First-principles data

Pb$_2$Th$_5$O$_{12}$ [C2/m, monoclinic] was studied in r2SCAN, where its mass per unit volume equals 9.43 g/cc, its E$_{compound}$ − E$_{competing}$ phases equals 52 meV/atom and its cohesion energy equals 7.18 eV per atom.

Within r2SCAN+rVV10, Cr$_5$O$_{12}$Cl$_3$ [R3, rhombohedral] is found to have a mass per unit volume of 2.77 g/cc, an E$_{compound}$ − E$_{competing}$ phases of 160 meV/atom and a cohesion energy of 4.40 eV per atom.

magnesium hydroxide [P31m, trigonal] was studied in r2SCAN+D3, where its ΔH$_f$ equals -1.83 eV per atom. In experiments on Mg(OH)2 (P-3m1), the formation enthalpy is -924.66 kJ/mol, or -1.9167 eV/atom (298 K).

cerium fluorocarbonate [P-62m, hexagonal] was studied in r2SCAN, where its cell volume per atom equals 12.2 Å³/atom. When Ce(CO3)F (P-62c) is measured, the volume is 11.90 Å³/atom (diffraction).

Within r2SCAN+U, Ca$_4$Mn$_3$PtO$_{12}$ [P2$_1$/c, monoclinic] is found to have a mass per unit volume of 5.53 g/cc and a density of states at the Fermi level of 0.113 per eV per atom.

Within r2SCAN, KNa2NbO4 [I-42m] is found to have a ΔH$_f$ of -2.40 eV per atom.

(H$_3$O)Cl$_5$ [Cm, monoclinic] was studied in PBE+D3, where its cell volume per atom equals 20.3 Å³/atom.

Within r2SCAN+rVV10, (H3O)UO2(PO4) [P21/c] is found to have a cell volume per atom of 12.7 Å³/atom.

Within HSE06, LiLu$_2$SbO$_6$ [R3, rhombohedral] is found to have a cell volume per atom of 12.6 Å³/atom.

Within HSEsol, RbPbSb [Imm2, orthorhombic] is found to have a magnetic moment of 0.00 Bohr magnetons per atom.

Within r2SCAN+U, SrPrCrO4 [I4mm] (remark: 4f moments left out) is found to have an E$_{AFM}$ − E$_{FM}$ at the same geometry of -86.7 meV per magnetic atom, a Δ(E$_{AFM}$ − E$_{FM}$) per +1% volumetric strain of 3.76 meV per magnetic atom, a ratio of local moment magnitudes in the ferromagnetic state to those in the antiferromagnetic state of 1.01, a volume change on going from antiparallel to parallel spin order of 0.41 %, a relative decrease in the AFM stabilization energy for a 1% volume expansion of 4.3 % and an E(FM) − E(AFM) with both orders on one fixed structure of 87 meV per magnetic atom.

LaHf$_3$N$_5$ [Cmcm, orthorhombic] was studied in PBE, where its ΔH$_f$ equals -1.61 eV per atom.

Within r2SCAN, CsTlO$_2$ [C2/c, monoclinic] is found to have a calculated E$_{gap}$ of 1.30 eV.

Within PBE, NaPd$_3$ [Pm-3m, cubic] is found to have a cell volume per atom of 16.2 Å³/atom.

Tl$_2$Fe$_5$O$_9$ [P-3m1, trigonal] was studied in r2SCAN, where its ΔH$_f$ equals -1.46 eV per atom.

Within r2SCAN+rVV10, Rb$_2$Cr$_3$Te$_2$S$_2$ [Fmm2, orthorhombic] is found to have a cell volume per atom of 27.7 Å³/atom.

Sr(OH)Br [P213] was studied in r2SCAN+rVV10, where its cell volume per atom equals 19.0 Å³/atom.

TiMnAs [P4/nmm, tetragonal] (double counting: fixed, kelvin: 600) was studied in PBEsol+DMFT at 600 K with a fixed double counting, where its DMFT magnetic-ion character of the band-edge states (lesser of the two edge values, 0 if there is no gap or a broad band defines it) equals 0.0 %.

Ti2FeNiSb2 [P-4m2] was studied in r2SCAN, where its mass per unit volume equals 7.41 g/cc and its cohesion energy equals 4.54 eV per atom.

Within r2SCAN, MnPd$_3$H [Pm-3m, cubic] is found to have a magnetic moment of 0.91 Bohr magnetons per atom.

Within r2SCAN+rVV10, Cs$_3$La$_2$Cl$_9$ [P-3m1, trigonal] is found to have a cell volume per atom of 34.7 Å³/atom.

RbSnBi [P6$_3$mc, hexagonal] was studied in PBE, where its cell volume per atom equals 42.5 Å³/atom.

Lu4AgCu3O12 [Pm] was studied in r2SCAN, where its mass per unit volume equals 8.35 g/cc, its E$_{compound}$ − E$_{competing}$ phases equals 35 meV/atom and its cohesion energy equals 5.48 eV per atom.

Mg$_4$Zr$_5$Zn [P4/mmm, tetragonal] was studied in r2SCAN, where its magnetic moment equals 0.05 Bohr magnetons per atom.

LiSrSb [P-6m2, hexagonal] (spin polarization neglected) was studied in r2SCAN+rVV10, where its G equals 25.4 GPa and its modulus of elasticity equals 61.4 GPa.

SmCOB [Cm, monoclinic] was studied in PBE, where its mass per unit volume equals 3.59 g/cc and its E$_{compound}$ − E$_{competing}$ phases equals -10 meV/atom.

NaLiGeS$_3$ [Cc, monoclinic] was studied in r2SCAN+rVV10, where its mass per unit volume equals 2.47 g/cc and its cohesion energy equals 3.67 eV per atom.

AcThPSe$_3$ [P2$_1$/m, monoclinic] was studied in r2SCAN+rVV10, where its cell volume per atom equals 25.7 Å³/atom.

Within r2SCAN, ThAuIn [P-62m, hexagonal] is found to have a ΔH$_f$ of -0.68 eV per atom.

Within G0W0@r2SCAN, before the exciton, rhombohedral CsGeCl3 [R3m] is found to have a calculated G0W0 band gap without excitonic effects of 3.37 eV.

K$_3$PdP$_2$I [Cmmm, orthorhombic] was studied in r2SCAN+rVV10, where its calculated E$_{gap}$ equals 0.88 eV.

NaGaTe2 [I4/mcm] was studied in r2SCAN, where its calculated E$_{gap}$ equals 0.56 eV.